Calculated properties

Crystal & Space group & Case & expt. & Theory & Remark & Static ε_r \\
\hline
gallium aluminum arsenide Ga3AlAs4 & P3m1 & - & - & PBEsol & doubtful & 14.9 \\
indium aluminum phosphide InAl2P3 & P3m1 & external pressure of 2 GPa & - & PBE & - & 11.2 \\
wurtzite ZnSe & P63mc & - & ZnSe (cubic, F-43m): static permittivity 9.1 (300 K) & PBE & doubtful & 10.5 \\
ThO2 & Fm-3m & - & static permittivity 18.9 (low-frequency dielectric measurement) & r²SCAN & - & 20.6 \\